With r2SCAN+rVV10, we obtain for SrAs2 (P21/c) a volume of 27.2 Å^3/atom. Calculations on Sr2EuNb4O8Te (P21/m) with DFT (r2SCAN) yield a volume of 15.6 Å^3/atom. Calculations on CsAgGe2Cl6 (Pa-3) with DFT (r2SCAN) yield a volume of 30.6 Å^3/atom. Calculations on Na3PO4 (P-43n) with DFT (r2SCAN) yield a volume of 12.8 Å^3/atom. Calculations on Sc2TiCN2 (P-3m1) with DFT (r2SCAN) yield a volume of 11.1 Å^3/atom. Calculations on Fe3CoSi4 (iron cobalt silicide) (P21) with DFT (r2SCAN) yield a volume of 10.7 Å^3/atom. With DFT (r2SCAN), we obtain for Zn2OSe (I-42d) a volume of 16.4 Å^3/atom. In experiments on MnF2 (P42/mnm), the volume is 13.11 Å³/atom (diffraction). Calculations on α-PbO2-type manganese(II) fluoride with hybrid DFT (HSE06) yield a volume of 13.0 Å^3/atom. With HSE06+D3, we obtain for boron monoselenide (BSe) (P63/mmc) a volume of 15.4 Å^3/atom. With DFT (r2SCAN), we obtain for Nd7Cu8O16 (neodymium copper oxide) (I4/mmm) a volume of 13.2 Å^3/atom. Calculations on SrRh4B4 (strontium rhodium boride) (Cmmm) with DFT (PBEsol) yield a volume of 13.5 Å^3/atom. Calculations on PbMg4GeV2O12 (I212121) with DFT (r2SCAN) yield a volume of 11.8 Å^3/atom.